Calculated properties

HSE03 run on Ti5Mg [P-6m2] finished: cell volume per atom = 17.9 Å³/atom
PET-MAD-S 1.6 (machine-learned potential) run on Mo5Ta [C2/m] finished: cell volume per atom = 16.1 Å³/atom
MACE-MPA-0 (machine-learned potential) run on Zn7CdSe2Te6 [Pmm2], (010)-plane biaxial strain: -0.8% finished: cell volume per atom = 28.8 Å³/atom
r²SCAN+D3(BJ)+SOC run on AuCOBr [Pmmn] finished: cell volume per atom = 24.3 Å³/atom
HSE06+D3(BJ) run on Ti2NbSe6 [R-3] finished: cell volume per atom = 20.0 Å³/atom
r2SCAN meta-GGA run on Al5As4Sb [R3m] finished: cell volume per atom = 24.1 Å³/atom
PBEsol+SOC run on chalcopyrite AGS finished: cell volume per atom = 20.9 Å³/atom; vs experiment: volume 21.15 Å³/atom (diffraction)
rVV10 run on Ta2NbVS8 [Pmm2] finished: cell volume per atom = 19.7 Å³/atom
r²SCAN+D3(BJ) run on P2O3 (diphosphorus trioxide) [R3m] finished: cell volume per atom = 16.6 Å³/atom; vs experiment: P2O3 (P21/m): volume 16.60 Å³/atom (diffraction)
r²SCAN+SOC run on GaAlPdBa [R3m] finished: cell volume per atom = 25.4 Å³/atom
DFT (PBEsol) run on Lu3MgN [Pm-3m] finished: cell volume per atom = 20.6 Å³/atom
r2SCAN meta-GGA run on Al2GaInN4 [R3m], (0001)-plane biaxial strain: -1.2% finished: cell volume per atom = 11.7 Å³/atom